Computed values

Formula, Space group, Case, experimental value, Method, Remark, Result
vacancy-ordered double perovskite Cs₂I₆Pt, -, -, "optical gap 1.3 eV (powder, UV-vis-NIR with integrating sphere)", DFT-HSE06, -, calculated widest band gap in the vicinity of the Fermi level 1.599 eV; calculated E_gap (HOMO-LUMO) 1.341 eV
ZnS, -, "(10-10) film, about 10 Å thick, with O for the outermost S", -, HSE06@PBE, -, ionization potential (IP) 6.55 eV
GaBi, -, "(110) film, about 11 Å thick, with As for the outermost Bi", -, DFT-r2SCAN, -, work function Φ 4.55 eV
NbRu₂Ti, No. 225, -, -, DFT-PBEsol, doubtful, electronic density of states near the Fermi level (within about 0.2 eV) 0.838 states/eV per atom
GaSe₃Y, No. 156, "v_{Y}⁰, supercell of 35 atoms", -, PBE+D3(BJ), -, average outward movement of the atoms coordinating the defect site -0.236 Å; greatest distance moved by any host atom 0.253 Å
corundum-type Ga₂O₃(10-11) surface, -, 4.1 Å thick layer, Ga2O3 (β): electron affinity 4 eV (bulk), HSE06@PBE, -, electron affinity χ 4.43 eV
As₂Nb(100) surface, No. 12, 12.3 Å thick layer, -, DFT-PBE, -, specific surface energy 1.42 J/m^2
CdMgTe₃Zn, No. 156, "In_{Zn}, 1/4 substitution", -, DFT-PBE, "doubtful: the moment doesn't fit the electron count, so bands are partly filled on this k-mesh", total magnetic moment per cell 0.667 Bohr magnetons; largest atomic spin magnetic moment 0.136 Bohr magnetons